When the AgSn$_{2}$Sb(11$\bar{2}$0) surface (R$\bar{3}$m) (t$_{film}$ = 8.4 Å) is calculated with DFT-LDA, the vacuum work function is 4.56 eV.
We ran PET-OMat-S (machine-learned potential) on orthorhombic TiNiSi (Pnma) and found that its volume is 13.2 Å³/atom. Experiment gives TiNiSi (Pnma) a volume of 13.19 Å³/atom (diffraction).
We ran HSE06 hybrid DFT on the point defect V$_\text{Zn}^{0}$ (site 1 of 3) in ZrPt$_{6}$Zn$_{5}$ (C2/m) (vs. pure elements, 36 atoms/cell) (remark: doubtful: it includes the strain energy of another functional's geometry) and found that its ΔE$_{f}$ is 1.57 eV.
When the point defect Sb$_\text{Sn}$ in BaGaSnH (P3m1) (site fraction 1/9) is calculated with PET-MAD-S 1.6 (machine-learned potential), the substitution energy is -0.45 eV.
We ran HSE06+D3 on a sheet of NbOBr2 (C2) (1 layer) and found that its E$_{vac}$ − E$_{CBM}$ is 4.45 eV.
When the (110) surface of K3Sb2 (C2/c) (19.3 Å film) is calculated with PET-OMAD-S (machine-learned potential), the surface energy γ is 0.13 J/m².
When the (10-11) surface of Ir3Sn4 (R-3m) (3.6 Å film) is calculated with DFT (PBEsol), the density of states within about 0.2 eV of the Fermi energy is 0.685 states/eV per atom.
We ran PBEsol+DMFT on a sheet of PdCuBr6 (C2/m) (2 layers) and found that its maximum long-time d-shell magnetic moment in the paramagnetic phase is 0.041 Bohr magnetons, its largest instantaneous d-electron local moment is 1.004 Bohr magnetons and its mass enhancement m*/m is 1.006.